Calculated properties

## Na6CSe in Pmmm, with the lattice vectors of Na6CS
WC results
D(E) averaged from about 0.2 eV below to about 0.2 eV above EF: 0.279 states/eV per atom

## GeSc2SeTe3 in Imm2
AM05 results
remark: doubtful: the gap is so narrow that the bands may be crossed or inverted
calculated band-gap energy: 0.08 eV

## Si2CO6 in C2, +1.2% [010] uniaxial strain
DFT (PBE) results
harmonic mean of the directional hole effective masses: 2.569 m₀

## Ga2TeS in Fmmm, at p = 4 GPa
DFT (PBEsol) results
volume per atom: 21.2 Å^3/atom

## Co3GeSi4 in R3
DFT (PBEsol) results
mass density: 6.262 g cm⁻³
mean NN distance: 2.349 Å
cell parameter a: 6.134 Å
unit-cell edge length c: 8.832 Å
mean bond length between the Ge site and its 13 nearest neighbours: 2.675 Å

## baddeleyite-type titanium(IV) oxide
r2SCAN meta-GGA results
remark: doubtful: it includes the strain energy of another functional's geometry
formation energy from the elements: -3.29 eV per atom
experimental value: TiO2 (phase not stated): formation enthalpy = -218 kcal/mol (298 K)

## vanadium(IV) oxide(B)
PET-OMat-S (machine-learned potential) results
volume per atom: 12.0 Å^3/atom
experimental value: volume = 11.42 Å³/atom (diffraction)

## Pd3VZr2Si3 in Amm2
DFT (PBE) results
volume per atom: 15.8 Å^3/atom

## Al5InSb6 in P31m
r2SCAN meta-GGA results
frequency of the lowest Γ-point optical mode (negative values denote imaginary frequencies): 46.68 cm^-1

## InMn4SrO7 in Cmc2_1
PBE+U results
magnetic moment: 0.04 μ_B/atom

## Ni2Si in Fm-3m, on the lattice of Pd2Si
MACE-MPA-0 (machine-learned potential) results
bulk modulus: 49 GPa
experimental value: Ni2Si (Pbnm, Pnma): bulk modulus = 147 GPa (third-order Birch-Murnaghan fit to 75 GPa, X-ray diffraction)

## CrMoW3N5 in P3m1, +1% [0001] uniaxial strain
DFT (PBEsol) results
volume per atom: 9.7 Å^3/atom

## alpha-BeI2 in Ibam, +0.8% uniaxial strain along [001]
BLYP+D3(BJ) results
calculated band-gap energy: 4.12 eV

## cubic gallium mononitride, (001) plane strained biaxially by +1.6%
DFT (PBEsol) results
static εr: 10.8
experimental value: unstrained GaN (zincblende, F-43m): static permittivity = 9.3

## Mg2SeSO8 in Amm2
SevenNet-0 (machine-learned potential) results
remark: without LO-TO splitting
top zone-centre optical mode: 1129 cm^-1

## Mn2CaSrO6 in P4/mmm
CHGNet 0.3.0 (machine-learned potential) results
remark: not the ground state
volume per atom: 11.3 Å^3/atom

## MgSn3O4 in Amm2
r2SCAN meta-GGA results
mass density: 5.736 g cm⁻³
mean NN distance: 2.093 Å
cell parameter a: 3.522 Å
b lattice parameter: 7.240 Å
unit-cell edge length c: 10.09 Å
mean bond length between the Sn site and its 4 nearest neighbours: 2.245 Å

## VNaO2 in C2/m, (100) plane strained biaxially by +2.4%
r2SCAN+rVV10 results
magnetic moment: 0.00 μ_B/atom

## potassium bismuth disulfide in R-3m
TPSS results
calculated direct band gap: 1.901 eV
experimental value: KBiS2 (alloy, Fm-3m): band gap = 1.23 eV (diffuse reflectance)

## shandite-type Ni3Pb2Se2 in R-3m
r2SCAN meta-GGA results
D(E) averaged from about 0.2 eV below to about 0.2 eV above EF: 0.494 states/eV per atom

## BaZnOS in Cmcm, -1% uniaxial strain along [100]
DFT-LDA results
volume per atom: 18.4 Å^3/atom
experimental value: unstrained BaZnOS (Cmcm): volume = 19.47 Å³/atom (240 K, diffraction)

## AuLi2As in Fm-3m
PW91 results
remark: doubtful: the cell is unstable against strain in DFT
elastic constant C11: 31.32 GPa
elastic constant C12: 70.32 GPa
elastic constant C44: 39.90 GPa

## trivanadium tetrasulfide in P6_3/m, +1.6% [11-20] uniaxial strain
r2SCAN meta-GGA results
unit-cell edge length c: 3.234 Å
mass density: 4.003 g cm⁻³
mean NN distance: 2.333 Å
smallest first-neighbour distance of sulfur: 2.314 Å
longest S bond length in the first coordination shell: 2.571 Å
average lateral strain: -0.396 %
experimental value: unstrained V3S4 (P63/m): a = 9.118, c = 3.304 Å (295 K, diffraction)

## Ga8P7Sb in Cm, +4.5% uniaxial strain along [010], other dimensions held
GFN1-xTB (tight binding) results
strain energy Es: 15.79 meV atom⁻¹
uniaxial tensile stress (negative in compression): 4.606 GPa

## CuGeO2 in P4/nmm, on the lattice of SnGeO2
rVV10 results
D(E) averaged from about 0.2 eV below to about 0.2 eV above EF: 0.254 states/eV per atom

## PtIrMo4Nb2 in Pm, +1.6% [010] uniaxial strain, lateral dimensions fixed
PW91 results
D(E) averaged from about 0.2 eV below to about 0.2 eV above EF: 1.194 states/eV per atom
strain energy Es: 5.824 meV atom⁻¹
uniaxial tensile stress (negative in compression): 6.989 GPa

## Co2AlSb in Pmn21
MACE-MPA-0 (machine-learned potential) results
G_VRH: 53.22 GPa
isotropic Young's modulus in the Voigt–Reuss–Hill (VRH) scheme: 141.1 GPa
Poisson's ratio (Hill): 0.325
vL (polycrystal): 5.141 km s⁻¹
vt (polycrystal): 2.616 km s⁻¹
ΘD (elastic): 360.1 K

## antifluorite Mg2Ge in Fm-3m
r2SCAN meta-GGA results
bulk modulus: 57 GPa
experimental value: bulk modulus = 54.6 GPa (Voigt average from measured stiffnesses)

## HgCd2S3 in P63mc
MACE-MPA-0 (machine-learned potential) results
formation energy from the elements: -0.47 eV per atom

## YGa2AlN4 in Pm, +1.6% biaxial strain in the (001) plane, other dimensions held
DFT (PBEsol) results
strain energy Es: 6.333 meV atom⁻¹
mean biaxial stress (tension positive): 5.336 GPa

## Au2Cu2InSn in I4mm, +2.25% shear strain between [110] and [001]
DFT (PBE) results
D(E) averaged from about 0.2 eV below to about 0.2 eV above EF: 0.313 states/eV per atom
strain energy Es: 0.998 meV atom⁻¹
τ_shear: 0.714 GPa

## Ge7C in C2/m, (001) plane strained biaxially by +1.5%
PET-OMAD-S (machine-learned potential) results
volume per atom: 20.1 Å^3/atom